Simulation summary

2H-GaS by PBE+D3(BJ) → V/N 21.5 Å3/atom [lab value: volume 21.57 Å³/atom (diffraction)]
cubic BaF2 [Fm-3m] by revPBE → V/N 21.3 Å3/atom [lab value: volume 19.86 Å³/atom (diffraction)]
Cu2Co3Ni3 [R-3m, no. 166] by GGA-PBE → V/N 11.2 Å3/atom
SrPbZrTiO6 [Pm, no. 6] by GGA-PBE → V/N 13.9 Å3/atom
Hg2Nb2O7 [Fd-3m, no. 227], (001)-plane biaxial strain: +1% by r2SCAN+SOC → V/N 13.2 Å3/atom
Cd5Hg2SeTe6 [Imm2, no. 44], (001)-plane biaxial strain: +3% by r²SCAN → V/N 34.9 Å3/atom
Pb2SiGe3 [P3m1] by r²SCAN → V/N 28.0 Å3/atom
NbMoN2 [P-3m1, no. 164] by GGA-PBEsol → V/N 10.2 Å3/atom
ordered Hg0.5Cd0.5Se [P63mc, no. 186] by PBE+D3(BJ) → V/N 29.0 Å3/atom
MgCo2O3 [Cmc21, no. 36] by GGA-PBEsol → V/N 11.0 Å3/atom
Zn3S2Se [P3m1] by Stillinger-Weber (force field) → V/N 20.9 Å3/atom
WMoO6 [P4/mmm] by PET-MAD-S 1.6 (machine-learned potential) → V/N 13.6 Å3/atom
La3AlO6 [R32] by SevenNet-l3i5 (machine-learned potential) → V/N 15.6 Å3/atom
CdSiN2 [R3m, no. 160] by GGA-PBEsol → V/N 12.1 Å3/atom
LiC [Immm, no. 71], (010)-plane biaxial strain: +1% by PBEsol+D3(BJ) → V/N 11.1 Å3/atom [lab value: unstrained LiC (Immm): volume 11.99 Å³/atom (diffraction)]
MgCdC12 [P6/mmm] by GGA-PBEsol → V/N 11.8 Å3/atom
wurtzite GaN [P63mc] by GGA-PBE → V/N 11.8 Å3/atom [lab value: volume 11.52 Å³/atom (diffraction)]
8H-ZnS [P63mc], -1% biaxial strain in the (10-10) plane by GGA-PBE → V/N 19.9 Å3/atom [lab value: unstrained ZnS (8-layer polytype, P63mc): volume 19.71 Å³/atom (diffraction)]
marcasite-type RuAs2 [Pnnm, no. 58] by RPBE → V/N 18.0 Å3/atom [lab value: volume 16.61 Å³/atom (diffraction)]
Cu3Mg2CdSb4 [P-42m], at 8 GPa by GGA-PBEsol → V/N 21.6 Å3/atom
calcite-type CdCO3 by PET-MAD-S 1.6 (machine-learned potential) → V/N 11.5 Å3/atom [lab value: volume 11.39 Å³/atom (diffraction)]
Nb2O2F3 [C2/c, no. 15], (001)-plane biaxial strain: +2% by GGA-PBE → V/N 13.4 Å3/atom [lab value: unstrained Nb2O2F3 (C2/c): volume 12.79 Å³/atom (296 K, diffraction)]
CoPd [P-6m2] by PET-OMat-S (machine-learned potential) → V/N 13.4 Å3/atom
ordered Sn0.75Si0.25 [P3m1, no. 156] by SCAN → V/N 31.0 Å3/atom
WN [P63mc, no. 186] by PET-OMat-S (machine-learned potential) → V/N 11.9 Å3/atom [lab value: WN (P-6m2): volume 10.23 Å³/atom (diffraction)]
BiTaSe4 [P-6m2, no. 187], (0001)-plane biaxial strain: -3% by PBE+D3(BJ) → V/N 23.1 Å3/atom
Sr2NCl [R-3m, no. 166] by GGA-PBE → V/N 23.6 Å3/atom [lab value: volume 22.81 Å³/atom (diffraction)]
Zn5S2SeTe2 [F222, no. 22] by Stillinger-Weber (force field) → V/N 24.0 Å3/atom
ZrCl4 [P2/c] by PET-MAD-S 1.6+D3(BJ) (machine-learned potential) → V/N 27.4 Å3/atom [lab value: volume 27.82 Å³/atom (diffraction)]
rutile SnO2 [P42/mnm], -3% uniaxial strain along [001] by MACE-MPA-0 (machine-learned potential) → V/N 12.4 Å3/atom [lab value: unstrained SnO2 (P42/mnm): volume 11.92 Å³/atom (diffraction)]
Bi4N3F3 [C2/m, no. 12] by GGA-PBE → V/N 17.9 Å3/atom
zinc-blende CdS by AM05 → V/N 25.3 Å3/atom [lab value: volume 24.81 Å³/atom (diffraction)]